## ordered HgS0.5Te0.5 (space group #160), [11-20] axis strained uniaxially by +0.75%
Stillinger-Weber (force field) results
E_strain: 0.198 meV/atom
σ (uniaxial, tension positive): 0.311 GPa

## WMo6C7 (space group #187), biaxially strained by +0.8% in the (11-20) plane
DFT-r2SCAN results
volume: 10.5 Å³/atom

## In2AlPAs2 (space group #8), at p = 2 GPa
DFT-PBE results
calculated band gap: 0.65 eV

## wurtzite aluminum nitride (space group #186), [0001] axis strained uniaxially by -1.6%
DFT-PBE results
mean lateral strain ε_lat: 0.339 %

## TaNbCN (space group #6), [100] axis strained uniaxially by -1.5%
LAK results
density of states within about 0.2 eV of the Fermi energy: 0.527 states/eV per atom

## ordered Hf0.2Ti0.8N (space group #87), biaxially strained by -3% in the (100) plane
DFT-PBEsol results
density of states within about 0.2 eV of the Fermi energy: 0.410 states/eV per atom
E_strain: 40.05 meV/atom
average in-plane normal stress (+ tensile, − compressive): -22.41 GPa

## Cu3TeS3Cl (space group #160), +3% shear deformation between [1-100] and [11-20]
DFT-PBEsol results
E_strain: 1.439 meV/atom
τ: 0.788 GPa

## SnMoS2Se2 (space group P3m1)
optB86b-vdW results
density of states within about 0.2 eV of the Fermi energy: 0.256 states/eV per atom

## cuprite cuprous oxide, (001) biaxial strain, ε∥ = +1.5%, ε⊥ = 0
HSE06+D3(BJ) results
calculated band gap: 1.95 eV
measured: unstrained Cu2O (Pn-3m): band gap 2.0 eV (0 K)

## Cd2SO (space group #123), biaxially strained by -1% in the (110) plane
r2SCAN+D4 results
calculated Eg (direct): 1.594 eV

## Na6CdBr8 (space group #225)
DFT-PBEsol results
remark: doubtful
hole effective mass mh* harmonically averaged over directions: 1.743 m0

## LiF (lithium fluoride) (space group #225)
HSE06@PBE results
calculated band gap: 11.04 eV
measured: band gap 13.6 eV (direct, at zone centre)

## ordered Ba0.5Sr0.5ZrO3 (space group #38), input structure: Amm2 (No. 38)
HSE06@PBE results
calculated Eg (direct): 5.411 eV

## Cu2MnSnSe4 (copper manganese tin selenide) (space group #38)
DFT-HSE06 results
maximum local spin moment: 4.429 Bohr magnetons

## baddeleyite-type hafnium oxide
GW (G0W0 from PBE) results
calculated Eg (direct): 5.737 eV
measured: smallest direct gap 5.61 eV (monoclinic, powder, 300 K, diffuse reflectance)

## orthorhombic lanthanum indate (space group #62), [010] axis strained uniaxially by -0.75%
MACE-MPA-0 (machine-learned potential) results
volume: 14.4 Å³/atom
measured: unstrained LaInO3 (Pnma): volume 13.97 Å³/atom (295 K, diffraction)

## CdHgAsI (space group #160), biaxially strained by -2% in the (0001) plane
DFT-PBE results
calculated band gap: 0.00 eV

## ZrSnSe4 (space group #82), in the ZrSnS4 lattice
PBE+rVV10L results
calculated Eg (direct): 1.189 eV

## TaV2N3 (space group #8)
MACE-MPA-0 (machine-learned potential) results
lowest zone-center optical phonon frequency (negative if imaginary): 136.9 cm-1

## TlGaTe2 (space group I4/mcm)
DFT-PBEsol results
calculated band gap: 0.00 eV
measured: band gap 0.84 eV (thermal gap from electrical transport)

## GeSe2 (germanium diselenide) (space group #72)
r2SCAN+D3(BJ) results
remark: doubtful
hole effective mass mh* harmonically averaged over directions: 1.429 m0

## Ba2SnZrO6 (space group #123)
DFT-r2SCAN results
stiffness matrix element C33: 309.0 GPa
stiffness matrix element C44: 96.47 GPa

## Sn2GeSe6 (space group #162), (0001) biaxial strain, ε∥ = +2.4%, ε⊥ = 0
r2SCAN+D3(BJ) results
E_strain: 12.69 meV/atom
average in-plane normal stress (+ tensile, − compressive): 3.248 GPa

## bcc cesium
PBE+D3(BJ) results
stiffness matrix element C44: 1.61 GPa
ν (Hill average): 0.343
measured: C44 1.48 GPa (bcc, single crystal, 78 K), Poisson's ratio 0.295 (bcc, 298 K)